DFT results

Crystal & Space group & Functional & Formation energy from the elements [eV per atom] & expt. \\
\hline
scheelite strontium tungstate & I4_1/a & PET-OMATPES (a learned potential that was trained on r2SCAN), at its own relaxed structure and not DFT's & -2.84 & formation enthalpy -393 kcal/mol (298 K) \\
cesium silver antimony chloride double perovskite & - & rev-vdW-DF2 & -1.46 & - \\
BaNd2ZnO5 & I4/mcm & r2SCAN0 & -3.10 & - \\
BaSi2O5 & Pnma & r2SCAN0 & -3.24 & formation enthalpy -2553 kJ/mol (298 K, calorimetry) \\